First-principles data

r2SCAN+D3(BJ) run on Mg4SiGe (space group No. 166) finished: computed electronic band gap = 0.4 eV
HSE06@PBE run on orthorhombic zinc germanium nitride finished: computed electronic band gap = 3.0 eV [experiment: band gap = 3.3 eV (orthorhombic, direct)]
PBEsol run on sodium niobate (space group No. 161), (11-20)-oriented surface, 8.2 Å thin film finished: computed electronic band gap = 2.8 eV [experiment: bulk NaNbO3 (perovskite, Pbcm): band gap = 3.3 eV]
WC run on CdMg3SeS3 (space group Pmm2) finished: computed electronic band gap = 1.9 eV
HSE06@PBE run on TlYS2 (space group No. 166), (11-20)-oriented surface, 4.0 Å thin film finished: computed electronic band gap = 3.4 eV
rev-vdW-DF2 run on TaNbN2 (space group Imm2) finished: computed electronic band gap = 0.0 eV
LDA run on alpha-titanium trichloride, two-dimensional (2D) nanosheet, 2 monolayers finished: computed electronic band gap = 0.0 eV
HSE06@PBE run on MgZn2Te3 (space group No. 156) finished: computed electronic band gap = 2.2 eV
r2SCAN run on Pd2SeS3 (space group No. 7) finished: computed electronic band gap = 0.0 eV
rev-vdW-DF2 run on hcp lead (space group No. 194), (10-10)-oriented surface, 17.9 Å thin film finished: computed electronic band gap = 0.0 eV [experiment: bulk Pb (phase not stated): band gap = 0 eV (a metal, no gap)]
HSE06@PBE run on lead bromide (space group No. 186), two-dimensional (2D) nanosheet, layer number N = 1 finished: computed electronic band gap = 3.6 eV [experiment: bulk PbBr2 (Pnma): band gap = 4.1 eV (8 K, two-photon excitation spectroscopy)]
GW (G0W0@PBE) run on anatase-type tin dioxide (space group No. 141) finished: computed electronic band gap = 3.0 eV [experiment: SnO2 (phase not stated): band gap = 3.6 eV (bulk, approximate)]
LDA run on Pb2AlGa3O8 (space group No. 1) finished: computed electronic band gap = 3.3 eV
HSE06 run on SrCaPCl (space group No. 123), (110)-oriented surface, 15.2 Å thin film finished: computed electronic band gap = 1.4 eV
SCAN run on Sr2MoCrO6 (space group No. 123) (remark: not the ground state) finished: computed electronic band gap = 0.0 eV
PBEsol run on MnCoNi2 (space group No. 47) (remark: not the ground state) finished: computed electronic band gap = 0.0 eV
r2SCAN+rVV10 run on MoSeTe (space group No. 31), two-dimensional (2D) nanosheet, 2 monolayers finished: computed electronic band gap = 0.0 eV
HSE06 run on bismuth selenoiodide (space group No. 62), (010)-oriented surface, 8.4 Å thin film finished: computed electronic band gap = 2.6 eV [experiment: bulk BiSeI (Pnma): optical gap = 1.28 eV (optical absorption)]
r2SCAN run on PtPdNi2Si2 (space group No. 156) finished: computed electronic band gap = 0.0 eV
r2SCAN+rVV10 run on VMoS4 (space group P-1) finished: computed electronic band gap = 0.0 eV
r2SCANh run on Ti2Pt2GeSi (space group R3m), (11-20) surface, 10.4 Å film finished: computed electronic band gap = 0.6 eV
HSE06@PBE run on wulfenite (lead molybdate) (space group No. 88) finished: computed electronic band gap = 4.0 eV
PBEsol run on Sr4CuCoN4 (space group No. 12), (100)-oriented surface, 6.2 Å thin film (remark: doubtful: the gap is so narrow that the bands may be crossed or inverted) finished: computed electronic band gap = 0.1 eV
WC run on AuGaAl, (110) film, about 11 Å thick finished: computed electronic band gap = 0.0 eV
LDA run on Hg5Se4Te (space group I-4m2), (100) surface, 8.8 Å film finished: computed electronic band gap = 0.5 eV
HSE03 run on chromium sulfide bromide (space group No. 59) finished: computed electronic band gap = 1.6 eV [experiment: optical gap = 1.34 eV (295 K, exciton resonance from polarised reflectance)]
HSE06@PBE run on Al8As7P (space group No. 156) finished: computed electronic band gap = 2.4 eV
HSE06@PBE run on PbCd2S3 (space group No. 44), (100)-oriented surface, 4.2 Å thin film finished: computed electronic band gap = 3.4 eV
r2SCAN run on K4Na4AsPCl2 (space group No. 6) finished: computed electronic band gap = 0.3 eV
PBEsol run on W2TeMoO12 (space group No. 47) finished: computed electronic band gap = 0.2 eV
optB88-vdW run on HfSnS4 (space group No. 74), (110)-oriented surface, 10.3 Å thin film finished: computed electronic band gap = 1.1 eV
PBE run on LiLa2RuO6 (space group P21/c), (010) surface, 8.7 Å film (remark: not the ground state) finished: computed electronic band gap = 0.5 eV